formula; symmetry; system; method; result; experiment
SnGeS₃; P-31m; -; HSE06; computed band gap 0.00 eV; SnGeS3 (P21/c): band gap 2.23 eV
TiMnIrNi; P4₂/mmc; fixed TiMnIrRu cell; PBEsol+DMFT; computed band gap 0.00 eV; -
C₂H₆Zn; P2₁/c; at a pressure of 6 GPa; r2SCAN+D3(BJ); harmonic mean of the directional hole effective masses 1.447 mₑ; -
Sn3Ge3Se5Te; P4mm; +1.6% biaxial strain in the (001) plane, other dimensions held; GW (G₀W₀@r2SCAN); computed direct gap E_g,dir 0.624 eV; -
Cu₄Zn₂SiGeS₈; C2; +3% axial strain along [010] at fixed cross-section; PBEsol; "harmonic mean of the directional hole effective masses 0.567 mₑ; strain energy per atom 5.456 meV atom⁻¹; σ_uniaxial (tensile > 0) 3.388 GPa"; -
Li3N; P6/mmm; -1% biaxial strain in the (0001) plane; PET-OMAD-S (machine-learned potential); volume 10.6 Å3/atom; unstrained Li3N (P6/mmm): volume 11.36 Å³/atom (diffraction)
C₁₆H₄Cl₄N₄; P-1; at a pressure of 1 GPa; rVV10; volume 11.7 Å3/atom; C16H4Cl4N4 (P-1) at ambient pressure: volume 12.89 Å³/atom (296 K, diffraction)
SiSSe; P21/c; -; HSE06+D3; computed band gap 3.89 eV; -
CrGeAl₂; I4/mmm; at a pressure of 15 GPa; r2SCAN; computed band gap 0.00 eV; -
ScTa₆Nb₂; P-3m1; uniaxially strained by -1% along [11-20]; PET-OMat-S (machine-learned potential); volume 18.7 Å3/atom; -
Heusler TiFe2Sn; Fm-3m; -; PBEsol; volume 13.3 Å3/atom; volume 14.01 Å³/atom (diffraction)
stannite copper cadmium germanium selenide; I-42m; under biaxial strain of +2% in the (001) plane, other dimensions fixed; PBEsol; strain energy per atom 7.007 meV atom⁻¹; -